AlCuMg2 in P63/mmc; DFT-r2SCAN; cell volume per atom: 17 Å³/atom
τ-manganese aluminum; TPSS; cell volume per atom: 13 Å³/atom
Ni2PtAl3 in P3m1; mBEEF; cell volume per atom: 13 Å³/atom
GeLi2MnSe4 in I-42m, magnetic configuration: parallel; PBEsol+U; cell volume per atom: 24 Å³/atom
MoNb2Ta8W in I4/mmm; DFT-r2SCAN; cell volume per atom: 18 Å³/atom
C2CaCoCr in I-4m2, 120° spin-spiral state; DFT-r2SCAN (remark: doubtful); cell volume per atom: 12 Å³/atom
LiGaCl4 in I-4; DFT-r2SCAN; cell volume per atom: 26 Å³/atom
CuNb6Ni in Pm-3; r2SCAN+rVV10; cell volume per atom: 16 Å³/atom
HfWMn4 in F-43m; DFT-r2SCAN; cell volume per atom: 13 Å³/atom
BCaF5 in Pmn21; WC; cell volume per atom: 11 Å³/atom
C10H3Br2Cl2IN2 in P1, under 1 GPa pressure; rVV10; cell volume per atom: 15 Å³/atom; vs experimental value: C10H3Br2Cl2IN2 (P1) at ambient pressure: volume 16.71 Å³/atom (110 K, diffraction)
LiMgCoPb in F-43m; AM05; cell volume per atom: 16 Å³/atom